DFT results

| Formula | Space group | Method | Formation energy [eV per atom] | measured |
|---|---|---|---|---|
| Ca3Ti4N7 | C2/m | r²SCAN | -1.65 | - |
| cadmium silicon phosphide (CdSiP$_{2}$) | Pca2$_{1}$ | HSEsol | -0.26 | CdSiP2 (I-42d): formation enthalpy = -108.8 kJ/mol |
| NaMgH3 | Pnma | r²SCAN | -0.30 | formation enthalpy = -145 kJ/mol (from hydrogen's equilibrium pressures) |
| Γ-Fe$_{4}$Zn$_{9}$ | - | r²SCAN | -0.03 | - |